PBEsol gives Zn2Cd3S4Te (I-4m2) (remark: without LO-TO splitting) an ω_max(Γ) of 294 cm⁻¹.
LDA gives IrCu₃ (Fm-3m, cubic) (remark: without LO-TO splitting) an ω_max(Γ) of 233 cm⁻¹.
PBE+D3(BJ) gives GaS (P-6m2) (remark: without LO-TO splitting) an ω_max(Γ) of 360 cm⁻¹. Experiment gives GaS (layered hexagonal, P63/mmc) a highest zone-centre phonon of 359 cm⁻¹ (Raman spectroscopy).
PBEsol predicts that K₂MgH₄ (I4/mmm, tetragonal) (biaxial ε∥ = +3.6%, (001) plane) (remark: without LO-TO splitting) has an ω_max(Γ) of 1063 cm⁻¹.
SevenNet-l3i5 (machine-learned potential) gives ZrNbO₄ (P2₁/m, monoclinic) (remark: without LO-TO splitting) an ω_max(Γ) of 617 cm⁻¹.
PBE predicts that Mg₃ZnO₄ (Pm-3m, cubic) (+1% uniaxial deformation along [110], cell otherwise fixed) (remark: without LO-TO splitting) has an ω_max(Γ) of 504 cm⁻¹.
MACE-MPA-0 (machine-learned potential) predicts that ScSi₂TaO₈ (I-4, tetragonal) (remark: without LO-TO splitting) has an ω_max(Γ) of 843 cm⁻¹.
PET-OMat-S (machine-learned potential) predicts that CsCl-type TiFe (remark: without LO-TO splitting) has an ω_max(Γ) of 235 cm⁻¹.
Stillinger-Weber (force field) gives Hg₂Zn₅S₆Se (R3m, rhombohedral) (remark: without LO-TO splitting) an ω_max(Γ) of 458 cm⁻¹.
MACE-MPA-0 (machine-learned potential) predicts that Hg₄TeSSe₂ (Pm, monoclinic) (remark: without LO-TO splitting) has an ω_max(Γ) of 209 cm⁻¹.
PET-OMat-S (machine-learned potential) predicts that V₂C (divanadium carbide) (Fd-3m, cubic) (remark: without LO-TO splitting) has an ω_max(Γ) of 767 cm⁻¹.
PET-MAD-S 1.6+D3(BJ) (machine-learned potential) predicts that CuAlTe2 (P3m1) (+0.5% biaxial strain in the (0001) plane) (remark: without LO-TO splitting) has an ω_max(Γ) of 378 cm⁻¹.
MACE-MPA-0 (machine-learned potential) gives NaFeSn₂O₆ (C2/c, monoclinic) (remark: not the ground state; without LO-TO splitting) an ω_max(Γ) of 644 cm⁻¹.
PBEsol predicts that YAl2N3 (P3m1) (remark: without LO-TO splitting) has an ω_max(Γ) of 773 cm⁻¹.
r2SCAN gives wurtzite gallium antimonide (under uniaxial strain of +1.2% in the [11-20] direction) (remark: without LO-TO splitting) an ω_max(Γ) of 224 cm⁻¹. In the lab, GaSb (F-43m) shows a highest zone-centre phonon of 226 cm⁻¹ (by Raman scattering, on a bulk sample).
modified Tersoff (force field) gives 2H-silicon (+2.4% uniaxial deformation along [0001], cell otherwise fixed) (remark: without LO-TO splitting) an ω_max(Γ) of 602 cm⁻¹. As measured, unstrained Si (4-layer polytype, P63/mmc) has a highest zone-centre phonon of 516 cm⁻¹ (powder, Raman at room temperature).
SevenNet-l3i5 (machine-learned potential) predicts that NiAg (R-3m) (+1.5% uniaxial strain along [0001], other dimensions held) (remark: without LO-TO splitting) has an ω_max(Γ) of 217 cm⁻¹.
PW91 predicts that fluorite-type cobalt disilicide (under uniaxial strain of -3% in the [111] direction) (remark: without LO-TO splitting) has an ω_max(Γ) of 355 cm⁻¹.
PBE gives CdCuO₂ (P-4m2, tetragonal) (remark: without LO-TO splitting) an ω_max(Γ) of 541 cm⁻¹.
PBE gives TaNbN₂ (P-6, hexagonal) (remark: without LO-TO splitting) an ω_max(Γ) of 668 cm⁻¹.
PBEsol predicts that rock-salt tantalum carbide (Fm-3m, cubic) (remark: without LO-TO splitting) has an ω_max(Γ) of 565 cm⁻¹.
vdW-DF-cx gives 1T-titanium diselenide (biaxial ε∥ = -0.5%, (0001) plane) (remark: without LO-TO splitting) an ω_max(Γ) of 300 cm⁻¹.
r2SCAN predicts that CuAu-type NiPt (remark: without LO-TO splitting) has an ω_max(Γ) of 235 cm⁻¹.
CHGNet 0.3.0 (machine-learned potential) gives CdNiO₂ (R-3m, rhombohedral) (remark: without LO-TO splitting) an ω_max(Γ) of 398 cm⁻¹.
MACE-MPA-0 (machine-learned potential) gives rock-salt zirconium nitride (Fm-3m, cubic) (biaxial ε∥ = +3%, (001) plane) (remark: without LO-TO splitting) an ω_max(Γ) of 420 cm⁻¹.
MACE-MPA-0 (machine-learned potential) gives NiCoAl (F-43m, cubic) (remark: without LO-TO splitting) an ω_max(Γ) of 291 cm⁻¹.
PBE+D3(BJ) predicts that a nanosheet of GeSnTe₄ (remark: without LO-TO splitting) has an ω_max(Γ) of 176 cm⁻¹.
PBE gives Cs₂IBr (Fm-3m, cubic) (biaxial ε∥ = -0.8%, (001) plane) (remark: without LO-TO splitting) an ω_max(Γ) of 63 cm⁻¹.
rev-vdW-DF2 predicts that ZrSe2 (Fm-3m) (remark: without LO-TO splitting) has an ω_max(Γ) of 156 cm⁻¹.
PET-MAD-S 1.6+D3(BJ) (machine-learned potential) predicts that ScInN₂ (R-3m, rhombohedral) (under uniaxial strain of +2.4% in the [1-100] direction) (remark: without LO-TO splitting) has an ω_max(Γ) of 607 cm⁻¹.
PBEsol predicts that Sn₂GeSi (P-4m2, tetragonal) (biaxial ε∥ = -0.5%, (001) plane) (remark: doubtful: the k-mesh, or the interpolation on it, may be too coarse; without LO-TO splitting) has an ω_max(Γ) of 326 cm⁻¹.
SevenNet-0 (machine-learned potential) gives MnS (manganese(II) sulfide) (Fm-3m, cubic) (remark: without LO-TO splitting) an ω_max(Γ) of 159 cm⁻¹. Measurements on MnS (rock salt, Fm-3m) find a highest zone-centre phonon of 185 cm⁻¹ (infrared reflectance).